r2SCAN+rVV10 predicts that epsilon-FeSi (P2_13, No. 198) has a longitudinal elastic wave velocity of 7.76 km/s, a transverse sound velocity of 4.64 km/s and a Debye temperature θD of 689 K. When it is measured, the Debye temperature is 690 K (from elastic constants, ultrasonic elastic constants). B3LYP gives CsNO3 (P3_1, No. 144) an E_form of -1.0 eV per atom. Experiment gives CsNO3 (P31) a formation enthalpy of -506 kJ/mol, or -1.049 eV/atom (298 K). BEEF-vdW gives MnBiO3 (C2/c, No. 15) an E_form of -1.5 eV per atom. r2SCAN+D4 predicts that NiLa (Cmcm, No. 63) has a cell parameter a of 3.800 Å, a b lattice parameter of 10.959 Å and a lattice constant c of 4.316 Å. In the lab, it shows a = 3.907, b = 10.81, c = 4.396 Å (on the paper's own axes). r2SCAN0 predicts that AlAgTe2 (I-42d, No. 122) (on the r2SCAN+rVV10 structure) has a theoretical band gap Eg of 3.1 eV. In the lab, it shows a band gap of 2.27 eV. r2SCAN predicts that Ga3Rh (P4_2/mnm, No. 136) has an E_form of -0.4 eV per atom. In experiments on it, the formation enthalpy is -179.6 kJ/mol (powder, high-temperature direct synthesis calorimetry). PBEsol gives CrAg2O4 (Pnma, No. 62) a volume of 13 Å³ per atom. When CrAg2O4 (Pnma) is measured, the volume is 13.99 Å³/atom (diffraction). LAK gives Sr(OH)2 (Pnma) an E_form of -2.0 eV per atom. Experimentally, Sr(OH)2 (Pnma) has a formation enthalpy of -959.4 kJ/mol (298 K). HSE06 gives α-GeSe (Pnma) a theoretical band gap Eg of 1.4 eV. When GeSe (Pnma) is measured, the band gap is 1.2 eV (optical). rev-vdW-DF2 predicts that hcp Tm (remark: 4f moments left out) has a spin contribution to the Tm magnetic moment of 0.00 μB. In experiments on it, the ordered moment is 7 μB (hexagonal, for Tm, neutron diffraction). r2SCAN+D4 predicts that tetragonal AuCsCl3 perovskite has an E_form of -1.3 eV per atom. r2SCANh predicts that beryllonite (BeNaPO4) (remark: of the electrons alone, at long wavelengths) has a RI of 1.55 and a birefringence Δn of 0.00955. In the lab, it shows a refractive index of 1.56 (beryllonite, single crystal, at 589 nm, single value for birefringent crystal) and a size of the birefringence of 0.009 (beryllonite, single crystal, at 589 nm). HSE06+D3 predicts that KTP-type RbTiO5P has a bulk modulus B of 95 GPa. r2SCAN gives DyVO4 (I41/amd) (remark: 4f levels left out) a theoretical band gap Eg of 3.3 eV. Experiment gives it a band gap of 3.72 eV (powder, diffuse reflectance). PBE predicts that MnCuO2 (C2/m, No. 12) has a C33 of 330 GPa, a C44 of 29.8 GPa and a C66 of 36.8 GPa. revPBE predicts that Ca2N (R-3m, No. 166) has an E_form of -0.6 eV per atom. HSE06+D3 predicts that NbGdBa2O6 double perovskite (I4/m, No. 87) has an E_form of -3.3 eV per atom. BLYP predicts that fluorite UO2 has an orientation-averaged shear modulus G of 80.3 GPa, an E (polycrystalline average) of 211 GPa, a Poisson's ratio (polycrystalline average) of 0.313, a C11 of 356 GPa, a C12 of 103 GPa and a C13 of 103 GPa. Experimentally, UO2 (Fm-3m) has a shear modulus of 82.2 GPa (fluorite, ceramic, 300 K, corrected to full density, sound speeds), a Young's modulus of 204.7 GPa (ceramic, ultrasonic measurement), a Poisson's ratio of 0.302 (fluorite, 298 K, sample density 10.37 g/cm3), a C11 of 396 GPa (cubic, single crystal, 298 K) and a C12 of 121 GPa (fluorite, single crystal). revPBE gives Ga4Pb4GeS12 (P-42_1c, No. 114) a volume of 27 Å³ per atom. In the lab, it shows a volume of 23.43 Å³/atom (293 K, diffraction). LDA gives V4O7 (P-1, No. 2) an E_form of -2.7 eV per atom. Experimentally, it has a formation enthalpy of -631 kcal/mol, or -2.49 eV/atom (298 K). r2SCAN gives CsCl-type RhGd an E_form of -0.8 eV per atom. In experiments on it, the formation enthalpy is -144.8 kJ/mol (powder, direct synthesis calorimetry). RPBE predicts that NaNO2 (Imm2) has a cell parameter a of 3.831 Å, a b lattice parameter of 5.586 Å and a lattice constant c of 5.755 Å. Experimentally, it has a = 3.642, b = 5.375, c = 5.653 Å (diffraction, on the paper's own axes). HSE06 predicts that MoCdTeO6 (P-42_1m, No. 113) has a theoretical min. direct gap of 4.64 eV. When it is measured, the band gap is 3.59 eV (tetragonal). r2SCAN+D4 gives CaB6 (Pm-3m, No. 221) an E_form of -0.5 eV per atom. In the lab, it shows a formation enthalpy of -28.6 kcal/mol (298 K).